Computed values

MoN in P63/mmc, neutral O interstitial, 32-atom cell, N-rich by GGA-PBE -> defect formation energy 2.72 eV
TiNbAlC in P-3m1, (10-10) surface, 10.6 Å film by GGA-PBEsol -> mean distance to the nearest neighbour 2.269 Å, distance between the film's outermost nuclei 9.345 Å, shortest distance between two atoms 2.026 Å
(110) chalcopyrite-type SnZnP₂ surface, 4.0 Å film by PBE0@PBE -> calculated band gap 2.54 eV; vs expt.: bulk SnZnP2 (I-42d): band gap 1.68 eV
(112̄0) alpha-Tl surface, 5.2 Å film by WC (remark: doubtful) -> density of states within about 0.2 eV of the Fermi level 0.717 states/eV per atom